Task: estimate the Boltzmann equation in r2SCAN+U result for spinel Ni2GeO4 (temperature: 300) (remark: without scattering by spins).
Answer: r2SCAN+U direction-averaged lattice thermal conductivity κL at 300 K 35.8 W m⁻¹ K⁻¹, lattice thermal conductivity along the least conductive direction at 300 K (BTE, r2SCAN+U) 35.85 W m⁻¹ K⁻¹ and κL,max/κL,min at 300 K from the r²SCAN+U phonon BTE 1.00

Task: estimate the DFT (r2SCAN) result for MgPd5S [No. 123].
Answer: photon-energy span of the hyperbolic band 0.00 eV, chroma 7, L* colour parameter 82, colour coordinate a* 3, colour coordinate b* 6 and lowest plasma energy Ep over electric-field directions 3.02 eV

Task: estimate the r2SCAN+U result for Na2VO3 [No. 36] (remark: the magnetic order is undecided).
Answer: site magnetic moment (max.) 0.75 μB, magnetization 0.14 T and energy gain of the FM state over the most stable alternative spin configuration 0.2 meV per magnetic atom

Q: What does r2SCAN+U give for ZnCrRhO4 [No. 91]?
A: The cell volume per atom is 11 Å³ per atom.

Q: What does hybrid DFT (HSE06) give for SiP2 [No. 62]?
A: The calculated electronic band gap is 0.9 eV.
As measured, SiP2 (phase not stated) has a band gap of 2.0 eV.

Task: estimate the DFT (r2SCAN) result for LaPd2Cd3 [P6/mmm].
Answer: formation energy per atom -0.5 eV atom⁻¹

Task: estimate the DFT (r2SCAN) result for La4MgAl2SiO12 [No. 148] (remark: without LO-TO splitting).
Answer: highest Γ-point phonon frequency 772 cm-1

Q: What does hybrid DFT (HSE06) give for La2RhIrO6 [No. 12]?
A: The calculated electronic band gap is 1.8 eV.

Task: estimate the r2SCAN with independent particles and HSE06's gap, where absorption reaches 1 per μm result for Ga2Se5 [No. 87] (remark: by direct transitions alone, 0.12 eV above the indirect gap).
Answer: photon energy at α = 1 × 10⁴ cm⁻¹ 2.31 eV

Task: estimate the DFT (r2SCAN) result for Ag2HgGeTe3S [No. 8].
Answer: λ (r2SCAN, 0.05 holes/atom) 0.40, r2SCAN ωln for hole doping of 0.05 per atom 4.8 meV, Tc (anisotropic, r2SCAN, 0.05 holes/atom) 0.2 K and r2SCAN superconducting transition temperature at a doping of 0.05 holes per atom 0.2 K

Task: estimate the derived from AMSET without the carriers' screening of phonons (r2SCAN's bands fitted to HSE06's, with spin-orbit coupling), and from the phonons' Boltzmann equation (r2SCAN+U) result for Hg2Ni3O8 [C2/m] (temperature: 300).
Answer: peak n-type ZT at 900 K with the lattice thermal conductivity scaled from 300 K 0.51

Task: estimate the DFT (r2SCAN) result for TaO(AsO4) [No. 36].
Answer: magnetic moment 0.0 μ_B/atom

Task: estimate the DFT (r2SCAN) result for antifluorite K2O.
Answer: cell volume per atom 21 Å³ per atom
Experiment gives K2O (Fm-3m) a volume of 22.22 Å³/atom (diffraction).

Task: estimate the DFT (r2SCAN) result for the (10-17) surface of Fe4CoGe2 [R-3m].
Answer: workfunction 4.5 eV

Q: What does r2SCAN+U give for CuBe2CoO4 [No. 166]?
A: The ρ_calc is 5.11 g/cm3 and the ΔE vs. competing phases is 16 meV atom⁻¹.

Q: What does DFT (r2SCAN) give for KAsP2O7 [No. 2] (NM calculation)?
A: The formation energy per atom is -2.1 eV atom⁻¹.